DFT results

formula & space group & case & functional & remark & result & lab value \\
\hline
CuCl3 & C2/m & -1.2% uniaxial strain along [001] & r2SCAN+D3(BJ) & - & longest Cu–X distance (X = first-shell neighbor) 2.333 Å; average transverse strain 0.246 % & - \\
NbMnRuIr & F$\bar{4}$3m, no. 216 & +1% biaxial strain in the (111) plane & PET-OMat-S (machine-learned potential) & without LO-TO splitting & maximum zone-center phonon frequency (no LO-TO splitting) 218 cm⁻¹ & - \\
Na$_{2}$In$_{2}$SeTe$_{3}$ & C2, no. 5 & - & r²SCAN & - & ε$_{s}$ 8.5 & - \\
ordered Cs$_{0.5}$Na$_{0.5}$C & Pmmn, no. 59 & - & r²SCAN & - & ε$_{s}$ 7.0 & - \\
CoPdNi$_{4}$ & F$\bar{4}$3m, no. 216 & - & WC & doubtful & magnetic moment per atom 0.75 Bohr magnetons per atom & - \\
SrI2 & P-62m & - & mBEEF & - & calculated E$_{g}$^dir 4.171 eV & - \\
YPdP & P6$_{3}$/mmc, no. 194 & - & vdW-DF2 & - & mean density of states in a window of roughly ±0.2 eV centred on E$_{F}$ 0.373 states/eV per atom & - \\
LaZnAsO & R-3m & - & CAM-B3LYP & - & calculated bandgap 4.14 eV & LaZnAsO (tetragonal ZrCuSiAs-type, P4/nmm): band gap = 1.5 eV (quoted from earlier work) \\
SrZnW$_{2}$O$_{8}$ & I$\bar{4}$, no. 82 & - & r²SCAN & - & volume per atom 12.7 Å³/atom & - \\
Hf$_{2}$RuN & Immm, no. 71 & - & PBEsol+DMFT & - & calculated bandgap 0.00 eV & - \\
CaSnP2 & I-42d & - & DFT-LDA & - & softest optical mode frequency at q = 0 (negative if unstable) 74.71 cm⁻¹ & - \\
Sc2MnCo2Sn & P-3m1 & - & r2SCAN+rVV10 & - & volume per atom 15.9 Å³/atom & - \\
KNaSbH & P3m1, no. 156 & - & HISS & - & calculated bandgap 1.69 eV & - \\
Tl2O2ClBr & Pmm2 & - & DFT-LDA & - & volume per atom 21.2 Å³/atom & - \\
Ta$_{3}$In & P4/mmm, no. 123 & - & r²SCAN & - & electrical resistivity at 300 K 27.7 μΩ cm & - \\
Cu2IrGa & P4/mmm & - & r²SCAN & - & crystallographic density D$_{x}$ 12.62 g/cm^3; mean NN distance 2.571 Å; a-axis length 3.636 Å; unit-cell edge length c 3.871 Å; mean bond length between the Ga site and its 12 nearest neighbours 2.628 Å & - \\
CsClF6 & R-3 & +0.8% biaxial strain in the (0001) plane & DD-RSH-CAM+SOC & - & calculated bandgap 7.07 eV & - \\
Ru$_{3}$Zn & P4/mmm, no. 123 & - & GGA-PBEsol & - & formation energy 0.10 eV atom⁻¹ & - \\
TiNiRu5 & P4/mmm & - & HSE & - & calculated bandgap 0.00 eV & - \\
SnTe$_{2}$ (tin ditelluride) & P2$_{1}$/c, no. 14 & - & r2SCAN+rVV10 & - & calculated bandgap 0.39 eV & - \\
ScRhAgAu & Pmmm, no. 47 & - & DFT-LDA & - & mean density of states in a window of roughly ±0.2 eV centred on E$_{F}$ 0.136 states/eV per atom & - \\
InGa7Se6S2 & P3m1 & -1% uniaxial strain along [11-20] & r2SCAN+D3(BJ)-ATM & - & strain energy 0.731 meV atom⁻¹; uniaxial tensile stress (negative in compression) -0.965 GPa & - \\
SnMn2S6 & P-3m1 & on the lattice of TiMn2S6 & rVV10 & - & mean density of states in a window of roughly ±0.2 eV centred on E$_{F}$ 0.233 states/eV per atom; spin polarization near the Fermi level -56.51 %; highest spin moment of any atom 2.828 μ_B & - \\
body-centered cubic lead & - & - & HSE & - & calculated bandgap 0.00 eV & Pb (Fm-3m): band gap = 0 eV (a metal, no gap) \\
TiAgCu$_{4}$ & F$\bar{4}$3m, no. 216 & +4.5% shear strain between [001] and [110] & HSE & - & calculated bandgap 0.00 eV & - \\
Na$_{2}$ZnGeSe$_{4}$ & Pc, no. 7 & - & GGA-PBEsol & - & average electronic part of the relative permittivity 6.118; n$_{∞}$ (orientational average) 2.474 & - \\
orthorhombic copper germanate & - & -0.5% biaxial strain in the (001) plane & HSE03 & not the ground state & highest spin moment of any atom 0.772 μ_B & - \\
YAl$_{2}$GaN$_{4}$ & Pmm2, no. 25 & - & r²SCAN & - & calculated bandgap 2.28 eV & - \\
ordered AlP$_{0.2}$Sb$_{0.8}$ & I$\bar{4}$, no. 82 & -2.4% biaxial strain in the (001) plane & HSE & - & calculated E$_{g}$^dir 1.905 eV & - \\
D022 WNi$_{3}$ & - & - & MS2 & - & mean density of states in a window of roughly ±0.2 eV centred on E$_{F}$ 0.678 states/eV per atom; average electron speed at the Fermi level 3.068 10⁵ m/s & - \\
Sr$_{2}$AgZn & P4/mmm, no. 123 & - & MACE-MPA-0 (machine-learned potential) & - & volume per atom 30.6 Å³/atom & - \\
Nb2WHfC4 & No. 47 & - & optB88-vdW & - & calculated bandgap 0.00 eV & - \\